r²SCAN gives BaMg2Sb2 in P-3m1 a V/N of 33 Å³/atom. In experiments on BaMg2Sb2 (P-3m1), the volume is 31.92 Å³/atom (diffraction).

r²SCAN gives the (111) surface of Heusler Cu2TiIn in Fm-3m a surface formation energy of 1.6 J/m2.

r²SCAN gives Dy3Ni2Ge3 in Cmcm a bulk modulus of 104 GPa.

r²SCAN gives Mn5ZnGa4 in P4/mmm a V/N of 14 Å³/atom.

r2SCAN+rVV10 predicts that the (101) surface of α-silver antimony sulfide in C2/c has a surface formation energy of 0.4 J/m2.

r²SCAN gives Th3TlC2 in P63/mmc a mass per unit volume of 10.84 g/cm3, a formation energy ΔE_cp relative to the most competing phases of -17 meV/atom, a cohesive energy of 6.27 eV per atom and a density of states at the Fermi level of 0.71 per eV per atom.

r²SCAN predicts that silver arsenate (Ag3AsO4) in P-3m1 has a bulk modulus of 74 GPa.

HSE predicts that Cs3CoF5 in I4/mcm has a V/N of 23 Å³/atom.

r²SCAN gives VMnFe4Si2 in R-3m a largest site-resolved magnetic moment of 3.01 Bohr magnetons, a μ_0M of 0.54 T, an absolute DOS spin polarization at E_F of 100 % and an energy by which FM order is favored over the best competing order of 8 meV per magnetic atom.

an independent-particle absorption spectrum (r2SCAN, shifted to G0W0's gap) gives Ba2CdS3 in Pnma (gap: G0W0, wavelength: 589, thickness: 500) a calculated energy of the absorption threshold above the fundamental gap of 0.16 eV, a refractive index at a wavelength of 589 nm of 2.25 and a birefringence at 589 nm of 0.034.

r²SCAN predicts that the (332) surface of Hf2Ga in I4/mcm has an E_vac − E_F of 4.2 eV.

r²SCAN gives NiPdSi in P4/nmm a mass per unit volume of 8.51 g/cm3, a cohesive energy of 5.12 eV per atom and a density of states at the Fermi level of 0.134 per eV per atom.

GGA-PBEsol predicts that Mo2GaC MAX phase in P63/mmc has a V/N of 13 Å³/atom.

HSE predicts that Ag2HgSiTe4 in I-42m has a calculated E_g^dir of 0.64 eV and a calculated fundamental gap including spin–orbit effects of 0.40 eV.

r²SCAN gives KMo3Te3 in P6_3/m a net magnetization of 0.0 Bohr magnetons per atom.

r²SCAN predicts that scheelite-type CaZnF4 has a bulk modulus of 78 GPa.

r2SCAN+U gives Na2CuF4 in P21/c a mass per unit volume of 3.68 g/cm3 and a formation energy ΔE_cp relative to the most competing phases of -18 meV/atom.

r²SCAN predicts that TiAl3-type VPt3 has a noncollinear stabilization energy relative to the most stable collinear configuration of 0.0 meV per magnetic atom, a frozen-geometry noncollinear (NCL) energy gain of 0.0 meV per magnetic atom, an energy gain of noncoplanar order over the lowest coplanar or collinear state of 0.0 meV per magnetic atom, an E(trial's own order) − E(lowest order found, collinear or not) of 0.0 meV per magnetic atom, a net magnetisation per magnetic atom with non-collinear spins allowed of 0.00 Bohr magnetons and a μ₀M (noncollinearity allowed) of 0.00 T.

HSE gives NaBa4B3N6 in Im-3m a calculated E_g of 3.2 eV.

r²SCAN predicts that the (11-23) surface of Ca3CoRhO6 in R-3c has a surface formation energy of 1.2 J/m2.

r²SCAN gives Sr3Au8 in Immm an E_form of -0.6 eV per atom.

r²SCAN gives the (11-21) surface of Ba3NiSb2O9 in P-3m1 a surface formation energy of 1.1 J/m2.

HSE predicts that B20 RuGe in P2_13 has a V/N of 14 Å³/atom.

r²SCAN predicts that the (100) surface of pyrite-type PtBi2 in Pa-3 has a surface formation energy of 0.6 J/m2.